DFT results

When SnSi₇ (space group P4̄3m) (+1% biaxial strain in the (001) plane) is calculated with r²SCAN, the energy relative to the unstrained structure is 2.155 meV/atom and the avg. in-plane stress (+ = tension) is 1.575 GPa. We ran PET-MAD-S 1.6 (machine-learned potential) on a sheet of PbZnTe2 (-0.5% biaxial strain in its plane) (remark: without LO-TO splitting) and found that its highest-frequency Γ mode without LO–TO splitting is 212 cm-1. We ran r²SCAN on CrNbO₄ (space group Cmmm) (no spin) (remark: doubtful) and found that its density of states within about 0.4 eV of the Fermi energy is 1.019 states/eV per atom. We ran rVV10 on SnMoSSe₃ (space group P3m1) and found that its cell volume per atom is 23.2 Å³ per atom. We ran LDA on KSnH3 (space group Pm-3m) and found that its cell volume per atom is 14.6 Å³ per atom. When Sc3In2N5 (space group I4/mmm) is calculated with r2SCAN+D3(BJ), the ΔHf is -1.34 eV/atom. When Ag6InSi (space group P4/mmm) is calculated with r²SCAN, the lattice parameter a is 4.130 Å, the c lattice constant is 8.218 Å, the D_calc is 9.361 g/cm³, the mean nearest-neighbour (NN) spacing is 2.868 Å, the minimum distance from In to its nearest neighbors is 2.920 Å and the longest In bond length in the first coordination shell is 2.976 Å. In experiments on unstrained BN (F-43m), the volume is 5.91 Å³/atom (diffraction). When w-BN (space group P6₃mc) (-1% uniaxial strain along [11-20]) is calculated with PET-OMAD-S (machine-learned potential), the cell volume per atom is 5.8 Å³ per atom. We ran LDA on Mg₃As₂ (space group Pn3̄m) (+0.8% biaxial strain in the (001) plane) and found that its min. optical phonon freq. at Γ (imag. as negative) is -59.30 cm-1. When Fe3CoPt3 (space group Cm) is calculated with r²SCAN, the density of states within about 0.2 eV of the Fermi energy is 0.702 states/eV per atom, the DOS spin polarization near EF is -60.26 % and the largest atomic spin magnetic moment is 3.099 μ_B. Experiment gives unstrained AgF (rock salt (B1), Fm-3m) a density of 7.076 g/cm³. We ran LDA on rock-salt AgF (-1.2% uniaxial strain along [001]) and found that its D_calc is 7.685 g/cm³, its mean nearest-neighbour (NN) spacing is 2.365 Å, its minimum distance from F to its nearest neighbors is 2.365 Å, its longest F bond length in the first coordination shell is 2.407 Å and its average strain perpendicular to the loading direction is 0.553 %. We ran r²SCAN on IrInP (space group F4̄3m) and found that its density of states within about 0.2 eV of the Fermi energy is 0.503 states/eV per atom and its average band velocity magnitude at EF is 5.896 10⁵ m/s. When spinel MgGa₂O₄ (+4.5% biaxial strain in the (001) plane) is calculated with PET-MAD-S 1.6+D3(BJ) (machine-learned potential), the cell volume per atom is 10.6 Å³ per atom. We ran GGA-PBEsol on Pd₂GeSi (space group Pmc2₁) (-1% uniaxial strain along [001]) and found that its energy relative to the unstrained structure is 0.826 meV/atom and its uniaxial stress (tension positive) is -1.774 GPa. We ran PET-MAD-S 1.6 (machine-learned potential) on NbSiC₂ (space group Pm) (remark: without LO-TO splitting) and found that its highest-frequency Γ mode without LO–TO splitting is 815 cm-1. We ran GGA-PBEsol on Co2AgCu (space group Cm) and found that its calculated energy band gap is 0.00 eV.